Q: What does LDA give for zinc metasilicate in Ibam (-1% axial strain in the [010] direction)?
A: The calculated band gap E_g is 3.49 eV.

Q: What does HSE give for antiperovskite Ca3PbO in Pm-3m?
A: The calculated band gap E_g is 0.49 eV.

Task: estimate the r²SCAN result for ordered Ba0.5Ca0.5 in Pm-3m.
Answer: mean atomic volume 54.6 Å³ per atom

Task: estimate the GW (G0W0@LDA) result for scandium orthoniobate in P-4m2.
Answer: calculated min. direct gap 3.311 eV
In experiments on ScNbO4 (monoclinic wolframite-type, P2/c), the band gap is 4.8 eV (powder, UV-vis diffuse reflectance).

Q: What does MACE-MPA-0 (machine-learned potential) give for Pb3ZnS2Se2 in Cm?
A: The mean atomic volume is 33.0 Å³ per atom.

Q: What does GGA-PBE give for GeHf2N4 in Pm?
A: The mean atomic volume is 15.3 Å³ per atom.

Q: What does SevenNet-l3i5 (machine-learned potential) give for the indium gallium aluminum oxide InGa2AlO6 in Cm (remark: without LO-TO splitting)?
A: The maximum zone-center phonon frequency (no LO-TO splitting) is 762 1/cm.

Q: What does GGA-PBE give for CrCTe in Pmn21 (+2% biaxial strain parallel to (010), zero out-of-plane strain)?
A: The magnetization M is 0.72 μB per atom.

Task: estimate the HSE06@PBE result for ordered WSe1.5Te0.5 in P3m1 (P3m1 ordered phase, 15% dissimilar pairs).
Answer: calculated band gap E_g 1.08 eV

Task: estimate the GGA-PBEsol result for intermetallic Co3PtNi3 in R3m (+2% axial strain in the [0001] direction).
Answer: magnetization M 1.02 μB per atom

Q: What does optB88-vdW give for Nb2CN in Pmc21 (at a pressure of 4.5 GPa)?
A: The density of electronic states g(E) within roughly 0.2 eV on either side of the Fermi level is 0.640 states/eV per atom.

Q: What does HSE06@PBE give for defect chalcopyrite cadmium gallium telluride?
A: The calculated min. direct gap is 1.667 eV.

Task: estimate the optB88-vdW result for the rubidium zirconium tungsten chloride Rb2ZrWCl6 in P-3m1 (keeping the Cs2ZrWCl6 lattice).
Answer: calculated band gap E_g 0.30 eV

Q: What does HSE06@PBE give for ordered Mg0.5Zn0.5O in R-3m?
A: The calculated min. direct gap is 4.852 eV.
Measurements on Mg0.5Zn0.5O (alloy, P63mc) find a band gap of 4.5 eV (film).

Q: What does GGA-PBEsol give for InGaSe2 in P4/mmm?
A: The density of electronic states g(E) within roughly 0.2 eV on either side of the Fermi level is 0.388 states/eV per atom.

Task: estimate the HSE06@PBE result for the lithium hafnium oxide Li8HfO6 in R-3 (+3.6% (0001) biaxial strain).
Answer: calculated min. direct gap 6.842 eV

Q: What does LDA give for Y2CdS4 thiospinel (+1% (001) biaxial strain) (remark: doubtful: the differences between the cells may be largely numerical noise or rounding)?
A: The electron effective mass is 0.21 m₀.

Q: What does PBE+D3(BJ) give for indium oxide bromide in Pmmn (+3% axial strain in the [010] direction)?
A: The E(ε) − E(0) is 4.762 meV atom⁻¹ and the uniaxial stress σ (positive in tension) is 2.369 GPa.

Q: What does PET-OMat-S (machine-learned potential) give for bcc elemental iron in Im-3m (initial space group Fmmm, No. 69)?
A: The arithmetic mean of the Voigt and Reuss shear moduli is 81.78 GPa, the modulus of elasticity (Hill average) is 200.8 GPa, the ΔE vs. HCP is -59.33 meV atom⁻¹, the Poisson's ratio from the Hill-averaged bulk and shear moduli is 0.227, the v_L (polycrystal) is 5.335 km s⁻¹ and the shear sound speed (polycrystalline) is 3.169 km s⁻¹.
As measured, it has a shear modulus of 81.6 GPa (293 K, soft), a Young's modulus of 197 GPa (refined iron), a Poisson's ratio of 0.3 (polycrystalline average), a longitudinal speed of sound of 5900 m/s (typical value) and a transverse speed of sound of 3.236 km/s (bcc, polycrystal).

Task: estimate the GGA-PBE result for Sr2YCo13B2 in P6/mmm.
Answer: mean atomic volume 13.4 Å³ per atom

Task: estimate the r²SCAN+D3(BJ) result for germanium(IV) selenide in Ibam (keeping the SiSe2 lattice).
Answer: ⟨d_NN⟩ 2.357 Å and mean Ge-site bond distance (CN = 4) 2.357 Å

Q: What does r²SCAN+rVV10 give for the copper iron zirconium oxide CuFeZr2O6 in R3?
A: The maximum atom-resolved spin moment is 4.067 μ_B.

Task: estimate the GGA-PBEsol result for intermetallic CoAgAl2 in P4/mmm (spin-unpolarized).
Answer: mean atomic volume 13.6 Å³ per atom

Task: estimate the EAM (force field) result for intermetallic Co2NiCu in Imm2.
Answer: mean atomic volume 11.3 Å³ per atom

Q: What does BLYP give for intermetallic NbHg6 in Fm-3m (keeping the CrHg6 lattice)?
A: The density of electronic states g(E) within roughly 0.2 eV on either side of the Fermi level is 0.874 states/eV per atom.

Q: What does LDA give for AlB2N2P in P-6m2 (at a pressure of 2 GPa)?
A: The mean atomic volume is 11.9 Å³ per atom.

Q: What does GGA-PBEsol give for CsLiI2 in P-3m1 (remark: doubtful)?
A: The harmonic average of the effective mass of holes over crystal directions is 0.800 m₀.

Q: What does GGA-PBEsol give for Ga2ScBN4 in Pm (keeping the Ga2AlBN4 lattice)?
A: The ⟨d_NN⟩ is 1.724 Å and the mean Sc-site bond distance (CN = 4) is 1.985 Å.

Q: What does GGA-PBEsol give for the aluminum gallium phosphide AlGa2P3 in I-4m2 (+1% (001) biaxial strain)?
A: The lowest zone-center optical phonon frequency (negative if imaginary) is 98.12 1/cm, the ε_∞ (isotropic average) is 9.889 and the zero-frequency electronic refractive index (directional average) is 3.145.

Q: What does GGA-PBEsol give for the titanium niobium nitride TiNbN2 in C2/m (-1.5% axial strain in the [010] direction)?
A: The density of electronic states g(E) within roughly 0.2 eV on either side of the Fermi level is 0.423 states/eV per atom, the E(ε) − E(0) is 2.839 meV atom⁻¹ and the uniaxial stress σ (positive in tension) is -5.743 GPa.

Task: estimate the PET-MAD-S 1.6 (machine-learned potential) result for the lead niobium zirconium oxide Pb2NbZrO6 in P4/mmm (-3% (001) biaxial strain).
Answer: mean atomic volume 13.3 Å³ per atom

Task: estimate the GGA-PBE result for indium monophosphide.
Answer: mean atomic volume 26.5 Å³ per atom
When InP (F-43m) is measured, the volume is 25.03 Å³/atom (diffraction).